With HSE06@PBE, we obtain for orthorhombic MgHgF4 [Cmmm] a computed electronic band gap of 4.09 eV.
Calculations on monoclinic WSTe [Pm] (-3% uniaxial strain along [010], other dimensions held) with PBE+D3(BJ) yield a computed electronic band gap of 0.00 eV.
With HSE06 hybrid DFT, we obtain for rhombohedral Ge5Se2Te3 [R-3m] (at 2 GPa) a computed electronic band gap of 0.33 eV.
Calculations on NbW2CN2 [C2] (+1.5% shear strain between [100] and [010]) with DFT-LDA yield a computed electronic band gap of 0.00 eV.
With HSE06@PBE, we obtain for monoclinic GeSi2O6 [C2] (+2% biaxial strain in the (001) plane) a computed electronic band gap of 6.41 eV.
With mBJ, we obtain for Y2Si2O7 [P21/m] a computed electronic band gap of 7.26 eV.
With HSE06@PBE, we obtain for trigonal Se a computed electronic band gap of 1.70 eV. When it is measured, the band gap is 1.84 eV (gray, helical chains).
With HSE06@PBE, we obtain for α-quartz SiO2 [P3221] a computed electronic band gap of 7.53 eV. Experiment gives it a band gap of 9.0 eV (quartz, approximate).
Calculations on rhombohedral ScSbSe2Te [R3m] (+2.25% uniaxial strain along [1-100]) with WC yield a computed electronic band gap of 0.53 eV.
With GW (G0W0@PBE), we obtain for monoclinic WMoS2Se2 [Pm] a computed electronic band gap of 1.31 eV. Experiment gives WMoS2Se2 (alloy, P63/mmc) an optical gap of 1.74 eV (nanostructure, UV-Vis absorbance).
Calculations on rocksalt MgSe [Fm-3m] with PBE+D4 yield a computed electronic band gap of 1.68 eV. When MgSe (zincblende, F-43m) is measured, the band gap is 4.0 eV.
With HSE06 hybrid DFT, we obtain for trigonal LiGaSSe [P3m1] a computed electronic band gap of 0.00 eV.